[revPBE+D3] hexagonal AuNaSe(11-20) surface [P63/mmc, No. 194], film thickness 6.6 Å: ionization energy = 4.83 eV
[PBEsol+D3] trigonal Cd2PI(11-20) surface [P3m1, No. 156], film thickness 4.3 Å (remark: doubtful: it includes the strain energy of another functional's geometry): surface energy = 0.34 J/m2
[PBE+D3(BJ)] SnPtS2Se2 [P3m1], P substituting for S (next to 3 Pt), 1 in 8: substitution energy = 0.66 eV
[LDA] cubic double perovskite caesium silver indium bromide, Se dopant on a Br site, with 8.33% selenium: net spin moment of the cell = 1.004 μB, largest spin moment on one atom = 0.613 μB
[LDA] rutile TiO2 [P42/mnm], (100) surface, 11.5 Å film: electron affinity = 5.74 eV; vs experiment: TiO2 (rutile, P42/mnm): electron affinity 3.9 eV (approximate)
[PBE] monoclinic NbTa2TiC4 [P2/m, No. 10], Hf dopant on a Ta site (site 2 of 2), with 12.5% hafnium: density of states within about 0.4 eV of the Fermi level = 0.324 states/eV per atom
[SCAN] Pt2Mo, (001) surface slab, ~12 Å thick, outermost Pt replaced by Ag: density of states within about 0.2 eV of the Fermi level = 0.708 states/eV per atom
[PBEsol] Ag9In2Sn [P-3m1]: density of states within about 0.4 eV of the Fermi level = 0.291 states/eV per atom
[r²SCAN] HfMoN2 [P3]: lattice constant a = 5.233 Å, lattice constant c = 5.820 Å
[PBEsol] PbTi3, (0001) surface slab, ~10 Å thick, outermost Pb replaced by Al: mean distance to the nearest neighbour = 2.747 Å, height between the outermost atoms = 7.060 Å, distance from a replaced site to the nearest atom of the rest of the film = 2.807 Å
[RPBE] CsKF2 [P4/mmm] (remark: doubtful: it includes the strain energy of another functional's geometry): energy of formation = -2.52 eV/atom
[PBEsol] tetragonal AlRuTi2(1 1 0) surface [P4/mmm, No. 123], film thickness 8.8 Å: density of states within about 0.2 eV of the Fermi level = 0.908 states/eV per atom
[HSEsol] orthorhombic Hf2MgO5 [Cmcm, No. 63]: calculated band gap = 6.29 eV
[r2SCAN+D3(BJ)] tetragonal zirconium(IV) oxide(1 0 1) surface, film thickness 8.8 Å: ionization energy = 7.07 eV
[PBE] trigonal Al2GaN3 [P3m1, No. 156], Mg dopant on an Al site (site 1 of 4), with 25% magnesium (remark: doubtful: the moment doesn't fit the electron count, so bands are partly filled on this k-mesh): calculated widest gap near the Fermi level = 2.029 eV, calculated gap between filled and empty levels = 0.000 eV; vs experiment: Al2GaN3 (alloy, P63mc): band gap 4.87 eV (film, optical transmittance and reflectance)
[r2SCAN+rVV10] rhombohedral germanium(II) selenide: mean electron mass = 0.39 m_e
[LDA] Li2CuO2 [Immm], (010) surface, 7.2 Å film: mean distance to the nearest neighbour = 1.873 Å, distance between the film's outermost nuclei = 5.486 Å, shortest distance between two atoms = 1.826 Å
[PBE] orthorhombic Au4AgSr [Cmmm, No. 65]: mean distance from Au to its 6 nearest neighbours = 2.856 Å
[MACE-MPA-0 (machine-learned potential)] Mg4GeSiO8 [P3m1], neutral Mg vacancy (site 2 of 2), 28-atom cell, from the pure elements: defect formation energy = 9.20 eV
[rev-vdW-DF2] monoclinic SnHf2S6 [C2/m, No. 12]: calculated band gap = 0.59 eV
[PBE+D3(BJ)] hexagonal WTaSe4 [P-6m2, No. 187], neutral W vacancy defect, cell size N_atoms = 24: density of states within about 0.4 eV of the Fermi level = 0.669 states/eV per atom
[r2SCAN+rVV10] SnSi5 [P3m1], neutral Si vacancy (site 5 of 5), 24-atom cell (remark: doubtful): net spin moment of the cell = 0.447 μB, largest spin moment on one atom = 0.158 μB
[LDA] cubic lutetium dihydride, Y dopant on a Lu site, 1/8 substitution (remark: doubtful: it includes the strain energy of another functional's geometry): substitution energy = -0.07 eV
[PBE] monoclinic CuCo(0 0 1) surface [P2/m, No. 10], film thickness 6.1 Å: density of states within about 0.2 eV of the Fermi level = 0.996 states/eV per atom, spin polarisation near the Fermi level = -67.96 %, largest spin moment on one atom = 1.683 μB